Computed values

As measured, Zn3InGaO6 (amorphous) has an optical gap of 2.95 eV (298 K, nominal target composition, film Zn content differs, Tauc plot). Within TASK, Zn3InGaO6 (R3m, no. 160) is found to have a calculated Eg of 2.44 eV.
When ZnGa2Se4 (I-4) is measured, the band gap is 2.47 eV (powder, 295 K, diffuse reflectance). defect chalcopyrite ZnGa2Se4 was studied in G0W0 with spin-orbit coupling, where its calculated Eg equals 2.82 eV.
Within HSE06, Li2CdSiSe4 (I-4, no. 82) is found to have a calculated Eg of 3.51 eV.
Within HSE06, Sr23BeHf4O32 (Cmmm) is found to have a calculated Eg of 4.38 eV.